Calculated properties

- TiIr3 (space group P6_3/mmc), Nb_Ti defect, substituted fraction x = 1/6: DFT (r2SCAN) lattice constant a 5.493 Å, lattice constant c 4.413 Å, mean distance from the doped site to its 12 nearest neighbours 2.745 Å, change in volume per atom 0.588 %
- MgZn3Te4 (space group Amm2), Ag_Zn defect (site 2 of 2), substituted fraction x = 1/12: DFT (r2SCAN) lattice constant a 4.390 Å, lattice constant b 8.706 Å, lattice constant c 12.56 Å, mean distance from the doped site to its 4 nearest neighbours 2.780 Å, change in volume per atom 0.474 %
- Sn2GeSi11 (space group P1), As_Sn defect (next to 2 Si and 2 Sn), substituted fraction x = 1/4: DFT (r2SCAN) lattice constant a 3.927 Å, lattice constant b 8.822 Å, lattice constant c 9.653 Å, mean distance from the doped site to its 4 nearest neighbours 2.531 Å, change in volume per atom -1.644 %
- α-MoO3 (space group Pnma), Mn substituting for Mo, 12.5% Mn: r²SCAN+rVV10 lattice constant a 13.60 Å, lattice constant b 3.659 Å, lattice constant c 3.916 Å, mean distance from the doped site to its 4 nearest neighbours 1.737 Å, change in volume per atom -1.464 %
- Ba4RhO6 (space group I4/mmm), La_Ba defect (6-fold site), substituted fraction x = 1/12: DFT (r2SCAN) lattice constant a 3.994 Å, lattice constant c 24.03 Å, change in volume per atom -0.366 %
- Ca2AgZn3Sn4 (space group C222), Ge_Sn defect (site 3 of 3), substituted fraction x = 1/12: DFT-PBEsol lattice constant a 6.295 Å, lattice constant b 6.334 Å, lattice constant c 11.39 Å, mean distance from the doped site to its 5 nearest neighbours 2.547 Å, change in volume per atom -1.350 %
- MgSi2O5 (space group Cmcm): hybrid DFT (HSE06) lattice constant a 3.189 Å, lattice constant b 9.889 Å, lattice constant c 9.593 Å, density 3.523 g/cm³, mean distance to the nearest neighbour 1.730 Å, shortest distance between two atoms 1.661 Å
- cubic antiperovskite Ca3GeO, H_O defect, substituted fraction x = 1/7: DFT (r2SCAN) lattice constant a 4.725 Å, mean distance from the doped site to its 6 nearest neighbours 2.441 Å, change in volume per atom 0.633 %
- Pb2Sn2SSe3 (space group P4mm): DFT-PBEsol lattice constant a 4.221 Å, lattice constant c 12.00 Å, density 7.153 g/cm³, mean distance to the nearest neighbour 2.929 Å, shortest distance between two atoms 2.817 Å
- AgCu2 (space group Cm): DFT (r2SCAN) lattice constant a 3.946 Å, lattice constant b 3.943 Å, lattice constant c 15.64 Å
- MgY2Sn9 (space group P4/mmm), Ti_Y defect, substituted fraction x = 1/4: DFT (r2SCAN) lattice constant a 4.648 Å, lattice constant c 14.10 Å, mean distance from the doped site to its 12 nearest neighbours 3.294 Å, change in volume per atom -1.472 %
- Ba2Pt4Ga3Sb (space group C222), Zn_Pt defect (site 1 of 3), substituted fraction x = 1/12: DFT (r2SCAN) lattice constant a 6.525 Å, lattice constant b 6.539 Å, lattice constant c 10.24 Å, mean distance from the doped site to its 4 nearest neighbours 2.637 Å, change in volume per atom 0.424 %
- Cu2Al2SSe3 (space group C2): DFT (r2SCAN) lattice constant a 12.18 Å, lattice constant b 5.519 Å, lattice constant c 5.516 Å
- Cd3Zn5S6Te2 (space group P3m1), I_S defect (site 2 of 6), substituted fraction x = 1/18: DFT (r2SCAN) lattice constant a 4.094 Å, lattice constant c 27.02 Å, mean distance from the doped site to its 4 nearest neighbours 2.996 Å, change in volume per atom 2.526 %
- D03 Fe3Si, Ti_Si defect, substituted fraction x = 1/8: DFT (r2SCAN) (remark: doubtful) lattice constant a 5.656 Å, mean distance from the doped site to its 8 nearest neighbours 2.481 Å, change in volume per atom 1.847 %
- VMoMn4 (space group F-43m), Co substituting for Mn, 1 in 16: DFT (r2SCAN) lattice constant a 6.571 Å, mean distance from the doped site to its 6 nearest neighbours 2.347 Å, change in volume per atom -0.254 %
- NiAs-type SnCu (space group P63/mmc), Ni substituting for Cu, 1 in 16: DFT (r2SCAN) lattice constant a 4.118 Å, lattice constant c 5.038 Å, mean distance from the doped site to its 8 nearest neighbours 2.605 Å, change in volume per atom -0.686 %
- Hf3Zr4TiN8 (space group R-3m), Cl substituting for N (next to 3 Hf and 3 Zr), 1 in 16: DFT (r2SCAN) lattice constant a 6.452 Å, lattice constant c 15.94 Å, mean distance from the doped site to its 6 nearest neighbours 2.502 Å, change in volume per atom 3.220 %
- Heusler TbPd2Sn: DFT-PBEsol lattice constant a 6.697 Å, density 10.85 g/cm³, mean distance to the nearest neighbour 2.900 Å, shortest distance between two atoms 2.900 Å; vs lab value: a = 6.736 Å (diffraction)
- diamond-cubic Ge (space group Fd-3m): DFT (r2SCAN) lattice constant a 5.677 Å, density 5.275 g/cm³, mean distance to the nearest neighbour 2.458 Å, mean distance from Ge to its 4 nearest neighbours 2.458 Å; vs lab value: a = 5.658 Å (diamond, 298 K), density 5.32 g/cm³ (α)
- Cs6Fe2O5 (space group Cm), K_Cs defect (18-fold site), substituted fraction x = 1/12: DFT (r2SCAN) lattice constant a 7.431 Å, lattice constant b 12.24 Å, lattice constant c 7.298 Å, mean distance from the doped site to its 2 nearest neighbours 2.806 Å, change in volume per atom -1.801 %
- SrCa5Ag6 (space group P2/m): DFT (r2SCAN) lattice constant a 5.284 Å, lattice constant b 7.385 Å, lattice constant c 8.346 Å
- TiSiC2 (space group Pmc2_1), Hf_Ti defect, substituted fraction x = 1/8: DFT (r2SCAN) lattice constant a 3.244 Å, lattice constant b 5.902 Å, lattice constant c 4.850 Å, mean distance from the doped site to its 5 nearest neighbours 2.257 Å, change in volume per atom 1.499 %
- K2CdSiTe4 (space group I-42m): hybrid DFT (HSE06) lattice constant a 8.666 Å, lattice constant c 7.243 Å, density 4.452 g/cm³, mean distance to the nearest neighbour 2.843 Å, shortest distance between two atoms 2.535 Å